MS-PBEl gives ordered Cd0.25Zn0.75Se in P-4m2, no. 115 ((110) plane strained biaxially by +0.75%) a computed band gap Eg of 1.25 eV. Experiment gives Cd0.25Zn0.75Se (alloy, F-43m) a band gap of 2.46 eV (film, 15 K, photoluminescence). DFT-r2SCAN predicts that CsH2N in Cm (+1% biaxial strain in the (100) plane) has a computed direct gap Eg,dir of 2.439 eV.